Computed values

compound & space group & system & functional & remark & result & observed \\
\hline
orthorhombic intermetallic MnFePtPd & Cmmm & - & AM05 & - & net magnetic moment 1.80 μB/atom & - \\
Fe2Pt2Ni3 & I4/mmm & - & MACE-MPA-0 (machine-learned potential) & - & volume 12.8 Å³/atom & - \\
trigonal Ge2SbGaTe5 & P3m1 & (0001) biaxial strain, ε = -1.6% & rev-vdW-DF2 & - & density of states within about 0.2 eV of the Fermi level 0.335 states/eV per atom; energy relative to the unstrained cell 3.339 meV/atom; mean in-plane stress, positive in tension -1.175 GPa & - \\
tetragonal sodium lithium bromide Na4LiBr5 & I4/mmm & - & r2SCAN & - & lowest optical phonon at the zone centre (negative if imaginary) -75.65 cm⁻¹ & - \\
WSTe & - & two-dimensional crystal & PBE & - & calculated band gap 1.34 eV & - \\
cubic K2SnBr6 & Fm-3m & at 2 GPa & PBE & - & calculated smallest direct gap 0.703 eV & - \\
orthorhombic barium strontium titanium oxide BaSrTi2O6 & Amm2 & uniaxial strain ∥ [001]: +1.5% & PBE & - & lattice constant a 3.946 Å; lattice constant b 7.891 Å; lattice constant c 8.378 Å; density 5.305 g/cm³; mean distance to the nearest neighbour 2.065 Å; shortest distance from Sr to its first shell of neighbours 2.663 Å & - \\
monoclinic magnesium scandium gallium oxide Mg2ScGa3O8 & Cm & - & r2SCAN & - & mean electron effective mass 0.32 m_e & - \\
hexagonal BaHCl & P63/mmc & - & PBE & - & formation energy -1.60 eV/atom & - \\
orthorhombic Mg3SeTe2 & Imm2 & - & PBEsol & - & mean electron effective mass 0.18 m_e & - \\
CdTeMoO6 & - & two-dimensional crystal, uniaxial strain εyy = +1.5%, y in-plane and ⊥ shortest lattice vector & r2SCAN & - & mean distance to the nearest neighbour 1.863 Å; height between the outermost atoms 7.841 Å; shortest distance from O to its first shell of neighbours 1.709 Å; longest distance from O to its first shell of neighbours 1.887 Å; transverse strain in the plane -1.314 % & - \\
NbMn2 Laves phase & - & - & PBE & doubtful: it includes the strain energy of another functional's geometry & formation energy -0.17 eV/atom & formation enthalpy -45.2 kJ/mol (at 298 K, by drop calorimetry) \\